Calculated properties

Formula  Space group  System  Method  Remark  Volume [Å³/atom]  experiment
Pb1 S2 Sn1  Pmm2  -  CHGNet 0.3.0 (machine-learned potential)  doubtful  26.1  -
GeS  F-43m  at 2 GPa  r2SCAN  -  26.5  GeS (Pnma) at ambient pressure: volume = 20.48 Å³/atom (diffraction)
Ag1 Cs2 F6 Y1  Fm-3m  +3% biaxial strain in the (110) plane  WC  -  19.7  -
Ca2 F6 K1 Rb1  Fm-3m  +1% uniaxial strain along [001]  r2SCAN  -  17.7  -
AlN  F-43m  -  r2SCAN  -  10.4  AlN (P63mc): volume = 10.43 Å³/atom (diffraction)
ReO3-type WO3  -  +1.6% biaxial strain in the (111) plane  PBE  -  14.3  unstrained WO3 (P21/c): volume = 13.22 Å³/atom (diffraction)
Al2 Cl2 Cu2 P1 Sb1  C2  -1.6% biaxial strain in the (100) plane  PET-OMat-S (machine-learned potential)  -  25.5  -
Cu3BrI2  Cm  Cm order  GFN1-xTB (tight binding)  -  28.0  -
Pb1 Se1 Sn1 Te1  P4/mmm  +1% uniaxial strain along [110]  PET-MAD-S 1.6 (machine-learned potential)  -  31.7  -
Ni3 P1  P6_3/mmc  -  SevenNet-l3i5 (machine-learned potential)  -  10.5  Ni3 P1 (I-4): volume = 10.98 Å³/atom (diffraction)
CaZn2Sb2  P-3m1  -  PBE  -  26.4  volume = 25.50 Å³/atom (diffraction)
Fe2 Ni2 Pd1 Pt3  Pmm2  -1.6% uniaxial strain along [001]  PBEsol  -  13.1  -
C3 N5 Nb8  Pmmm  +0.5% biaxial strain in the (001) plane  PET-MAD-S 1.6 (machine-learned potential)  -  11.1  -
trigonal Te  P3_221  -  PBEsol  -  32.0  volume = 33.99 Å³/atom (diffraction)
ordered Ga0.2Al0.8P  I-4m2  +0.5% biaxial strain in the (001) plane  PBE  -  21.0  -
Ni12 Pb1 Sn3  P4/mmm  -  PBE  -  13.1  -
MgZn3O4  P3m1  -2.4% biaxial strain in the (11-20) plane  optB88-vdW  -  11.9  -
cubic BaRuO3  -  +1% uniaxial strain along [111]  PBEsol  -  12.6  unstrained BaRuO3 (R-3m): volume = 13.78 Å³/atom (diffraction)
rock-salt InN  Fm-3m  -  optB88-vdW  -  13.3  InN (P63mc): volume = 15.39 Å³/atom (diffraction)
Co1 Fe1  P-6m2  -  PET-OMat-S (machine-learned potential)  not the ground state  10.0  Co1 Fe1 (Pm-3m): volume = 11.66 Å³/atom (diffraction)
Al2 La1 O6 Y1  I-42m  -3% uniaxial strain along [001]  PBEsol  -  10.3  -
Al6 Ta1 Ti1  Cmmm  -  PBEsol  -  15.6  -
rocksalt HfN  Fm-3m  -  PBE  -  11.6  volume = 11.53 Å³/atom (diffraction)
Hf2 O8 Pb1 Si1  P2  -  CHGNet 0.3.0 (machine-learned potential)  -  11.6  -